Y2Zr3Zn2 (space group R3m); r2SCAN meta-GGA; ρ: 6.038 g/cc; mean NN distance: 2.893 angstrom; lattice parameter a: 4.982 angstrom; c-axis lattice parameter: 22.35 angstrom; mean first-shell distance at the Y site: 3.276 angstrom
BaSr2Pb3Se5S (space group P1); HSE06 hybrid DFT; ρ: 6.139 g/cc; mean NN distance: 3.042 angstrom; lattice parameter a: 7.667 angstrom; lattice parameter b: 7.668 angstrom; c-axis lattice parameter: 7.670 angstrom; mean separation ⟨d⟩ between sulfur and its 6 closest neighbors: 3.083 angstrom
Ir2PtNiAl2 (space group P4mm); r2SCAN meta-GGA; ρ: 14.41 g/cc; mean NN distance: 2.513 angstrom; lattice parameter a: 2.922 angstrom; c-axis lattice parameter: 9.339 angstrom; mean first-shell distance at the Ir site: 2.704 angstrom
CuAu3In8 (space group Pm-3m); r2SCAN meta-GGA; ρ: 9.479 g/cc; mean NN distance: 2.762 angstrom; lattice parameter a: 6.507 angstrom; mean separation ⟨d⟩ between gold and its 8 closest neighbors: 2.847 angstrom; mean separation ⟨d⟩ between copper and its 8 closest neighbors: 2.733 angstrom
ordered Hf0.5Zr0.5Rh2 (space group F-43m); r2SCAN meta-GGA; ρ: 11.60 g/cc; mean NN distance: 2.728 angstrom; lattice parameter a: 7.307 angstrom; average nearest-neighbor distance at the 6-coordinate Rh site: 2.583 angstrom
Sc6Co3In2Ga (space group Cmmm); GGA-PBEsol; ρ: 5.851 g/cc; mean NN distance: 2.757 angstrom; lattice parameter a: 4.476 angstrom; lattice parameter b: 13.43 angstrom; c-axis lattice parameter: 7.045 angstrom; mean separation ⟨d⟩ between indium and its 12 closest neighbors: 3.074 angstrom
ordered Mg0.875Hg0.125O (space group Pmmm); r2SCAN meta-GGA; ρ: 5.157 g/cc; mean NN distance: 2.078 angstrom; lattice parameter a: 3.033 angstrom; lattice parameter b: 6.128 angstrom; c-axis lattice parameter: 8.640 angstrom; average nearest-neighbor distance at the 6-coordinate Hg site: 2.317 angstrom
HfRuBr6 (space group P-31m); HSE06+D3; ρ: 5.162 g/cc; mean NN distance: 2.543 angstrom; lattice parameter a: 6.815 angstrom; c-axis lattice parameter: 6.071 angstrom; mean separation ⟨d⟩ between bromine and its 2 closest neighbors: 2.568 angstrom
ordered Si0.4Ge0.6 (space group Imma); r2SCAN meta-GGA; ρ: 4.211 g/cc; mean NN distance: 2.397 angstrom; lattice parameter a: 3.943 angstrom; lattice parameter b: 3.945 angstrom; c-axis lattice parameter: 27.79 angstrom; average nearest-neighbor distance at the 4-coordinate Si site: 2.396 angstrom
BaAg2O2 (space group I4_1/amd); r2SCAN meta-GGA; ρ: 6.898 g/cc; mean NN distance: 2.178 angstrom; lattice parameter a: 5.856 angstrom; c-axis lattice parameter: 10.81 angstrom; average nearest-neighbor distance at the 2-coordinate Ag site: 2.077 angstrom
AgBO2 (silver metaborate) (space group I-42d); r²SCAN+rVV10; ρ: 6.816 g/cc; mean NN distance: 1.723 angstrom; lattice parameter a: 4.665 angstrom; c-axis lattice parameter: 6.749 angstrom; minimum distance from Ag to any other atom: 2.392 angstrom
MgZn2O3 (space group Imm2); r2SCAN meta-GGA; ρ: 4.750 g/cc; mean NN distance: 1.966 angstrom; lattice parameter a: 3.234 angstrom; lattice parameter b: 9.673 angstrom; c-axis lattice parameter: 4.539 angstrom; minimum distance from Zn to any other atom: 1.977 angstrom
Au2HgSiSe2Te2 (space group Fmm2); r2SCAN meta-GGA; ρ: 7.599 g/cc; mean NN distance: 2.505 angstrom; lattice parameter a: 8.783 angstrom; lattice parameter b: 8.815 angstrom; c-axis lattice parameter: 11.69 angstrom; average nearest-neighbor distance at the 4-coordinate Au site: 2.664 angstrom
LaC3O6H3 (space group R3m); r2SCAN meta-GGA; ρ: 3.283 g/cc; mean NN distance: 1.281 angstrom; lattice parameter a: 10.73 angstrom; c-axis lattice parameter: 4.171 angstrom; average nearest-neighbor distance at the 9-coordinate La site: 2.583 angstrom
Ca2IrH5 (space group I4mm); r2SCAN meta-GGA; ρ: 4.882 g/cc; mean NN distance: 1.897 angstrom; lattice parameter a: 5.036 angstrom; c-axis lattice parameter: 7.441 angstrom; average nearest-neighbor distance at the 10-coordinate Ca site: 2.566 angstrom [experiment: Ca2IrH5 (fluorite-type metal lattice, Fm-3m): density = 4.8 g/cm³]
Ru3Al5 (space group I4mm); r2SCAN meta-GGA; ρ: 6.514 g/cc; mean NN distance: 2.519 angstrom; lattice parameter a: 4.427 angstrom; c-axis lattice parameter: 11.39 angstrom; average nearest-neighbor distance at the 12-coordinate Ru site: 2.749 angstrom
MgBe2Te3 (space group Cc); r2SCAN meta-GGA; ρ: 4.520 g/cc; mean NN distance: 2.506 angstrom; lattice parameter a: 7.248 angstrom; lattice parameter b: 12.66 angstrom; c-axis lattice parameter: 7.186 angstrom; interaxial angle β in the conventional cell: 108.6 deg
NiPt5Rh2 (space group I4/mmm); r2SCAN meta-GGA; ρ: 17.82 g/cc; mean NN distance: 2.733 angstrom; lattice parameter a: 5.471 angstrom; c-axis lattice parameter: 7.721 angstrom; mean separation ⟨d⟩ between nickel and its 12 closest neighbors: 2.734 angstrom; mean separation ⟨d⟩ between platinum and its 12 closest neighbors: 2.734 angstrom
TiRu2P2 (space group I4/mmm); r2SCAN meta-GGA; ρ: 7.349 g/cc; mean NN distance: 2.382 angstrom; lattice parameter a: 3.930 angstrom; c-axis lattice parameter: 9.127 angstrom; average nearest-neighbor distance at the 16-coordinate Ti site: 2.997 angstrom
Cs2MgPbS4 (space group I-42m); HSE06 hybrid DFT; ρ: 4.171 g/cc; mean NN distance: 2.748 angstrom; lattice parameter a: 8.471 angstrom; c-axis lattice parameter: 6.941 angstrom; mean separation ⟨d⟩ between sulfur and its 2 closest neighbors: 2.513 angstrom
LuPt2Si2 (space group I4/mmm); GGA-PBEsol; ρ: 12.53 g/cc; mean NN distance: 2.507 angstrom; lattice parameter a: 4.102 angstrom; c-axis lattice parameter: 9.789 angstrom; average nearest-neighbor distance at the 8-coordinate Pt site: 2.667 angstrom [experiment: a = 4.095, c = 9.939 Å (diffraction)]
ordered K0.25Rb0.75F2 (space group Immm); r2SCAN meta-GGA; ρ: 3.415 g/cc; mean NN distance: 2.217 angstrom; lattice parameter a: 5.432 angstrom; lattice parameter b: 7.394 angstrom; c-axis lattice parameter: 10.83 angstrom; mean separation ⟨d⟩ between rubidium and its 10 closest neighbors: 2.867 angstrom
Cu2GeS2Se (space group Imm2); r2SCAN meta-GGA; ρ: 4.910 g/cc; mean NN distance: 2.279 angstrom; lattice parameter a: 3.828 angstrom; lattice parameter b: 11.26 angstrom; c-axis lattice parameter: 5.379 angstrom; average nearest-neighbor distance at the 4-coordinate Ge site: 2.343 angstrom
ordered Ge0.5Sn0.5Te0.5Se0.5 (space group Cm); GGA-PBEsol; ρ: 6.261 g/cc; mean NN distance: 2.687 angstrom; lattice parameter a: 14.23 angstrom; lattice parameter b: 4.170 angstrom; c-axis lattice parameter: 8.813 angstrom; interaxial angle β in the conventional cell: 126.2 deg
ZnIn2O4 (zinc indate) (space group R3m); r²SCAN+D3(BJ); ρ: 6.583 g/cc; mean NN distance: 2.050 angstrom; lattice parameter a: 3.467 angstrom; c-axis lattice parameter: 26.10 angstrom; mean first-shell distance at the O site: 2.119 angstrom
ordered AuIn0.5Al0.5Te2 (space group I-4); r2SCAN meta-GGA; ρ: 6.861 g/cc; mean NN distance: 2.696 angstrom; lattice parameter a: 6.348 angstrom; c-axis lattice parameter: 12.57 angstrom; average nearest-neighbor distance at the 4-coordinate Au site: 2.744 angstrom
Hg2SiGeSe2 (space group Pc); GGA-PBEsol; ρ: 7.885 g/cc; mean NN distance: 2.626 angstrom; lattice parameter a: 6.533 angstrom; lattice parameter b: 7.093 angstrom; c-axis lattice parameter: 6.508 angstrom; interaxial angle β in the conventional cell: 112.9 deg
SrGaAlTe4 (space group P4/nbm); r2SCAN meta-GGA; ρ: 4.888 g/cc; mean NN distance: 2.760 angstrom; lattice parameter a: 8.368 angstrom; c-axis lattice parameter: 6.741 angstrom; average nearest-neighbor distance at the 2-coordinate Te site: 2.640 angstrom
BaInGe (space group C2/m); r2SCAN meta-GGA; ρ: 6.026 g/cc; mean NN distance: 2.958 angstrom; lattice parameter a: 11.86 angstrom; lattice parameter b: 4.527 angstrom; c-axis lattice parameter: 7.995 angstrom; interaxial angle β in the conventional cell: 123.5 deg
ordered Ta0.5Nb1.5Se (space group P4mm); r²SCAN+D3(BJ); ρ: 9.126 g/cc; mean NN distance: 2.710 angstrom; mean separation ⟨d⟩ between tantalum and its 13 closest neighbors: 3.008 angstrom; mean separation ⟨d⟩ between niobium and its 13 closest neighbors: 2.998 angstrom
Ru7Co (space group Fm-3m); r2SCAN meta-GGA; ρ: 12.08 g/cc; mean NN distance: 2.651 angstrom; lattice parameter a: 7.497 angstrom; average nearest-neighbor distance at the 12-coordinate Ru site: 2.651 angstrom
ordered In0.25Ga0.75N (space group P3m1); r2SCAN meta-GGA; ρ: 6.370 g/cc; mean NN distance: 1.962 angstrom; lattice parameter a: 3.267 angstrom; c-axis lattice parameter: 10.72 angstrom; average nearest-neighbor distance at the 4-coordinate N site: 2.006 angstrom